cubic potassium bromide (space group Pm-3m) | HSE06 | computed min. direct gap 5.348 eV [experiment: KBr (rock-salt, Fm-3m): band gap 7.5 eV (approximate)]
NaCl-type sodium bromide | HSE06 | computed min. direct gap 5.275 eV [experiment: band gap 7.1 eV]
tetragonal sodium lanthanum titanate (space group I-42m), uniaxially strained by -1.5% along [001] | WC | computed min. direct gap 2.098 eV
monoclinic PbHfGeSiO8 (space group P2) | HSEsol | computed min. direct gap 3.134 eV
orthorhombic SnTiPb2O6 (space group Pmm2) | r2SCAN | computed min. direct gap 2.733 eV
trigonal Al2InAs3 (space group P3m1), keeping the InAl2P3 lattice | HSE06@PBE | computed min. direct gap 2.110 eV
TiSSe, two-dimensional structure, keeping the SnSSe lattice | PBE | computed min. direct gap 0.384 eV
tetragonal ordered W0.75Mo0.25O3 (space group P4mm), +1.5% biaxial strain parallel to (001) | HSE06@PBE | computed min. direct gap 1.784 eV
tetragonal NbScCa2O6 (space group P4/mmm) | vdW-DF | computed min. direct gap 1.333 eV
cubic magnesium stannide, at 6 GPa | r²SCAN0 | computed min. direct gap 3.595 eV [experiment: Mg2Sn (Fm-3m) at ambient pressure: smallest direct gap 1.2 eV]
tetragonal Ti2PbSrO6 (space group P4/mmm), +1.5% biaxial strain parallel to (001) | PBEsol | computed min. direct gap 1.988 eV
monoclinic ordered Ga0.5Al0.5BN2 (space group Cm) | GW (G₀W₀@PBE) | computed min. direct gap 5.470 eV
monoclinic Ga2Al6P7N (space group Cm), shear strain of +3% between the [001] and [010] directions | HSE06@PBE | computed min. direct gap 1.321 eV
TlGaS2, sheet, +1% biaxial strain in its plane | LDA | computed min. direct gap 1.184 eV
tetragonal ordered Hf0.5Ti0.5O2 (space group I-4m2), -1% biaxial strain parallel to (001) | LDA+U | computed min. direct gap 2.885 eV
orthorhombic ordered In0.25Al0.75Sb (space group Pmm2) | HSE06@PBE | computed min. direct gap 1.392 eV
orthorhombic ordered Sn0.5Ge0.5S1.5Se0.5 (space group Ima2) | PBE0 | computed min. direct gap 1.744 eV
YTe2I2, two-dimensional structure | PBEsol | computed min. direct gap 1.164 eV
tetragonal ordered In0.25Ga0.5Al0.25P (space group P-4m2), uniaxially strained by +4.5% along [001] | PBEsol | computed min. direct gap 1.246 eV
Mg4As2S (space group P-6m2) | GW (G₀W₀@PBE) | computed min. direct gap 1.383 eV
orthorhombic ordered Rb0.5Li0.5TaO3 (space group Amm2), -1% biaxial strain parallel to (001) | HSE06@PBE | computed min. direct gap 4.781 eV
defect chalcopyrite cadmium thioaluminate | HSE03 | computed min. direct gap 3.679 eV [experiment: band gap 3.82 eV (single crystal, 295 K, transmittance and reflectance)]
wurtzite aluminum antimonide (space group P63mc) | HSE06 | computed min. direct gap 1.601 eV [experiment: AlSb (F-43m): smallest direct gap 2.22 eV (single crystal, 300 K, p-type, electroreflectance)]
CuBiO2 (space group Immm), -2.25% biaxial strain in the (010) plane | PBEsol | computed min. direct gap 0.656 eV